Computed values

Q: What does r²SCAN0 give for cubic SnCs2Br6 (using the r2SCAN-rVV10 relaxed structure)?
A: The theoretical band gap E_g is 3.29 eV.

Experimentally, GdN (Fm-3m) has an ordered moment of 7 μB (film, 79.4 nm, for Gd, SQUID saturation magnetisation).
Task: estimate the PBE0 result for rock salt GdN.
Answer: local spin moment on Gd 6.94 μB

Measurements on Li4GeS4 (Pnma) find a band gap of 4.13 eV (orthorhombic).
Q: What does HLE17 give for Li4GeS4 (Pnma) (r2SCAN-optimized structure)?
A: The theoretical band gap E_g is 3.16 eV.

Q: What does DFT-r2SCAN give for hexagonal Fe2P?
A: The orientation-averaged Young's modulus is 300 GPa, the C11 is 387 GPa and the C33 is 343 GPa.

Q: What does DFT-PBE give for Zr2Ag (I4/mmm)?
A: The enthalpy of formation is -0.12 eV per atom.

Task: estimate the DFT-PBEsol result for Ti4Ni2O (Fd-3m).
Answer: C33 280 GPa, C44 71.9 GPa and C66 71.9 GPa

In experiments on Ag2Mo2O7 (P-1), a = 6.091, b = 7.459, c = 7.667 Å (single crystal, 150 K, single-crystal XRD, on the paper's own axes).
Task: estimate the PBE0 result for Ag2Mo2O7 (P-1) (remark: it relaxed far from the starting structure).
Answer: cell length a 6.036 Å, lattice parameter b 9.428 Å, unit cell dimension c 7.702 Å, unit-cell parameter α 115.07 deg, lattice parameter β 91.81 deg and unit-cell parameter γ 122.71 deg

When FePd3 (Pm-3m) is measured, the saturation moment per atom is 1 μB (Cu3Au type, approximate value).
Task: estimate the vdW-DF2 result for L12 FePd3 (Pm-3m).
Answer: magnetization M 1.05 μB per atom

When CoSc2 (I4/mcm) is measured, the formation enthalpy is -80.09 kJ/mol (powder, direct synthesis calorimetry).
Task: estimate the r²SCANh result for CoSc2 (I4/mcm).
Answer: enthalpy of formation -0.10 eV per atom

When PbWO4 (I41/a) is measured, the volume is 14.87 Å³/atom (1 K, diffraction).
Task: estimate the rVV10 result for scheelite-type PbWO4 (I41/a).
Answer: V/N 15.5 Å³ per atom

As measured, FeYO3 (Pnma) has a band gap of 2.6 eV.
Q: What does HSE06+D3 give for perovskite FeYO3?
A: The theoretical minimum direct energy gap is 3.63 eV.

In experiments on KO2 (I4/mmm), the formation enthalpy is -284.93 kJ/mol (298 K).
Task: estimate the PBE0 result for tetragonal KO2 (I4/mmm).
Answer: enthalpy of formation -0.83 eV per atom

Measurements on GaN (F-43m) find a zone-centre TO phonon of 552 cm⁻¹ (zincblende).
Task: estimate the B3LYP result for zinc blende GaN (F-43m).
Answer: zone-center TO phonon frequency 532 cm-1

When Cs2W3O12Te (P63) is measured, the volume is 16.03 Å³/atom (296 K, diffraction).
Task: estimate the vdW-DF2 result for Cs2W3O12Te (P63).
Answer: V/N 17.4 Å³ per atom

When NiF2 (P42/mnm) is measured, the ordered moment is 2 μB (rutile, for Ni).
Q: What does vdW-DF2 give for rutile NiF2 (P42/mnm)?
A: The local spin moment on Ni is 1.63 μB.

Task: estimate the r²SCAN0 result for NaBa2Cu3S5 (C2/m).
Answer: cell length a 16.565 Å, lattice parameter b 5.536 Å, unit cell dimension c 10.388 Å and lattice parameter β 98.49 deg

Task: estimate the DFT-PBE result for Rh2TiSn (I4/mmm).
Answer: enthalpy of formation -0.72 eV per atom

Measurements on Mo2S3 (P21/m) find a volume of 16.48 Å³/atom (diffraction).
Q: What does PBE0 give for Mo2S3 (P21/m)?
A: The V/N is 16.3 Å³ per atom.

Measurements on Bi3TeO9B (P63) find a = 8.751, c = 5.898 Å (293 K, diffraction).
Q: What does DFT-PBE give for Bi3TeO9B (P63)?
A: The cell length a is 8.970 Å and the unit cell dimension c is 5.879 Å.

Experiment gives BaO (Fm-3m) a smallest direct gap of 3.98 eV (NaCl type, single crystal, 2 K, direct gap at X point).
Task: estimate the B3LYP result for rock salt BaO (r2SCAN-optimized structure).
Answer: theoretical minimum direct energy gap 3.78 eV

Q: What does DFT-PBE give for M-type hexaferrite Fe12BaO19?
A: The theoretical band gap E_g is 0.00 eV.

Experiment gives Ga2SrO4 (P21/c) a volume of 14.42 Å³/atom (diffraction).
Q: What does DFT-HSE06 give for Ga2SrO4 (P21/c)?
A: The V/N is 14.5 Å³ per atom.

Task: estimate the CAM-B3LYP result for Mo3Mn2O8 (P63mc) (r2SCAN+U relaxed structure).
Answer: theoretical band gap E_g 5.74 eV

Measurements on CdDyCsSe3 (Cmcm) find a band gap of 2.51 eV (single crystal, (001) face).
Task: estimate the DFT (LDA) result for CdDyCsSe3 (Cmcm) (remark: 4f levels left out).
Answer: theoretical minimum direct energy gap 2.02 eV